Simulation summary

We ran DFT (PBEsol) on InTlHf<sub>2</sub>Sc<sub>4</sub> in P4/mmm and found that its volume is 22.1 Å³ per atom.

We ran DFT (PBEsol) on TiSSe in C2 (I212121 order) and found that its volume is 25.5 Å³ per atom.

When C<sub>5</sub>H<sub>5</sub>NTe<sub>3</sub> in P-1 is calculated with rVV10, the volume is 15.1 Å³ per atom.

We ran PET-MAD-S 1.6 (machine-learned potential) on germanium selenide in Pm-3m and found that its volume is 21.0 Å³ per atom. In the lab, GeSe (Pnma) shows a volume of 22.91 Å³/atom (diffraction).

When hexagonal close-packed nickel is calculated with DFT (LDA), the volume is 10.1 Å³ per atom. As measured, Ni (Fm-3m) has a volume of 10.94 Å³/atom (diffraction).

We ran PET-OMat-S (machine-learned potential) on Ga<sub>4</sub>Ni<sub>3</sub>CoIr<sub>4</sub>Fe<sub>2</sub>Ti<sub>2</sub> in Fmm2 and found that its volume is 13.3 Å³ per atom.

We ran DFT (r2SCAN) on AlCuIrNb in P-43m and found that its volume is 14.9 Å³ per atom.

When Se2S in P1 (-3.6% biaxial strain in the (001) plane) is calculated with r²SCAN+D3(BJ), the volume is 28.0 Å³ per atom.

We ran SevenNet-0+D3(BJ) (machine-learned potential) on C<sub>28</sub>H<sub>26</sub>Pb<sub>2</sub> in P-1 and found that its volume is 10.6 Å³ per atom.

When Pd<sub>6</sub>PtCr in P4/mmm is calculated with DFT (PBEsol), the volume is 14.4 Å³ per atom.

When MgSn2PbTe4 in P2/m is calculated with BEEF-vdW, the volume is 33.1 Å³ per atom.

When SnAu2H8 in P-1 (+1.6% uniaxial strain along [100]) is calculated with rev-vdW-DF2, the volume is 11.5 Å³ per atom.

We ran EAM (force field) on Al<sub>2</sub>CoFe in P4/mmm (P4/mmm order with 67% unlike pairs) and found that its volume is 13.2 Å³ per atom.

We ran DFT (PBEsol) on Sn<sub>2</sub>LaCsO<sub>6</sub> in P4/mmm (-1.5% uniaxial strain along [001]) and found that its volume is 13.8 Å³ per atom.

We ran DFT (r2SCAN) on K2NiF4-type Ca2GeO4 in I4/mmm (-0.75% biaxial strain in the (100) plane) and found that its volume is 11.6 Å³ per atom. As measured, unstrained Ca2GeO4 (Pnma) has a volume of 14.46 Å³/atom (295 K, diffraction).

We ran AM05 on AlBaBr<sub>6</sub> in Fm-3m (at 6 GPa) and found that its volume is 36.8 Å³ per atom.